Computed values

ordered InSe0.5S0.5 in P-3m1, freestanding sheet, 3-layer
functional: LDA (VWN)
theoretical lowest direct bandgap: 0.857 eV

silver(I) selenide in Cmcm
functional: DFT-PBE
theoretical lowest direct bandgap: 0.501 eV
expt.: Ag2Se (β, orthorhombic, P212121): band gap = 0.15 eV (bulk)

ordered In0.6Al0.4As in R3m
functional: DFT (LDA)
remark: doubtful: the gap is so narrow that the bands may be crossed or inverted
theoretical lowest direct bandgap: 0.073 eV

CaTlScN2 in R3m, (11-20) surface, 6.8 Å film
functional: HSEsol
theoretical lowest direct bandgap: 2.101 eV

ordered PbS0.5Se0.5 in P4/mmm, (1 1 0) facet, 9.0 Å thick
functional: DFT-PBE
theoretical lowest direct bandgap: 0.664 eV
expt.: bulk PbS0.5Se0.5 (alloy, Fm-3m): band gap = 0.33 eV (300 K)

rock-salt LiCl in Fm-3m, (001) surface, 15.4 Å film
functional: DFT-HSE06
theoretical lowest direct bandgap: 7.100 eV
expt.: bulk LiCl (Fm-3m): band gap = 9.4 eV

ScAlN2 in P4/mmm, (110) surface, 6.4 Å film
functional: DFT-HSE06
theoretical lowest direct bandgap: 2.283 eV

BN in P-6m2, sheet, 1 layer
functional: PW91
theoretical lowest direct bandgap: 4.685 eV
expt.: BN (hexagonal (h-BN), P63/mmc): smallest direct gap = 6.45 eV (film, doped, 300 K, photocurrent excitation spectroscopy)